With HSE06@PBE, we obtain for SiGe$_5$N$_8$ (Pm) (-0.5% uniaxial deformation along [010]) a calculated energy band gap of 4.05 eV.

Calculations on KBiTi$_2$O$_6$ (C2/m) with PBEsol+U yield a calculated energy band gap of 2.70 eV. In experiments on K0.5Bi0.5TiO3 (alloy, P4mm), the optical gap is 3.01 eV (ceramic, direct-gap Tauc plot, UV-visible Tauc plot).

With r2SCAN meta-GGA, we obtain for Li8Se3O (Pm-3m) (on the lattice of Li8S3O) a calculated energy band gap of 3.00 eV.

Calculations on SrZnO$_2$ (Pnma) with PBE+D4 yield a calculated energy band gap of 2.23 eV. Measurements on SrZnO2 (Pnma) find a band gap of 3.95 eV (nanostructure, optical absorption edge).

Calculations on ZrSiC$_2$ (P3m1) with GW (G0W0 from PBE) yield a calculated energy band gap of 1.55 eV.

Calculations on Ba$_3$Ti$_2$SnO$_9$ (Cmm2) (+1.2% uniaxial deformation along [010]) with DFT (PBEsol) yield a calculated energy band gap of 2.44 eV.

With PBEsol0, we obtain for SnSi$_7$ (Amm2) (+2% (001) biaxial strain, out-of-plane dimension fixed) a calculated energy band gap of 1.51 eV.

With DFT (PBEsol), we obtain for Zr$_3$MoN$_4$ (Cmmm) (+1.5% uniaxial deformation along [010]) a calculated energy band gap of 0.00 eV.

With DFT (PBEsol), we obtain for NaY$_2$CuS$_4$ (Cmcm) a calculated energy band gap of 0.85 eV.

With PBE0, we obtain for LiNbO3-type ZnTiO$_3$ (R3c) a calculated energy band gap of 5.20 eV. Experiment gives ZnTiO3 (R-3) a band gap of 3.1 eV.

Calculations on Cd4S3Se (P-43m) (+2% uniaxial strain along [110]) with DFT (PBE) yield a calculated energy band gap of 0.81 eV.

With DFT (PBEsol), we obtain for an isolated sheet of Li$_3$AlGa$_2$S$_6$ a calculated energy band gap of 2.73 eV.

With HSEsol, we obtain for ScCu$_2$InO$_4$ (P$\bar{3}$m1) ((0001) plane strained biaxially by -3%) a calculated energy band gap of 1.95 eV.

Calculations on TlGaSeTe (P-3m1) with PBE+D3(BJ) yield a calculated energy band gap of 0.00 eV.

Calculations on TaNb$_2$N$_3$ (Immm) (under 2 GPa) with DFT (PBE) yield a calculated energy band gap of 0.00 eV.

Calculations on Cd2SSe (P3m1) (+0.75% biaxial strain in the (11-20) plane) with DFT (PBEsol) yield a calculated energy band gap of 0.57 eV.